Simulation summary

Within DFT-PBEsol, orthorhombic CoFe7 [No. 47] is found to have a cell volume per atom of 10.9 Å3/atom.

tetragonal La5BaSe8 [No. 82] was studied in r2SCAN+D4, where its cell volume per atom equals 27.5 Å3/atom.

orthorhombic PtCuO3 [No. 65] was studied in DFT-r2SCAN, where its cell volume per atom equals 10.9 Å3/atom.

Experimentally, unstrained SnTi2 (P63/mmc) has a volume of 17.81 Å³/atom (diffraction). hexagonal SnTi2 [No. 194] (-3% uniaxial strain along [11-20]) was studied in r2SCAN+rVV10, where its cell volume per atom equals 17.8 Å3/atom.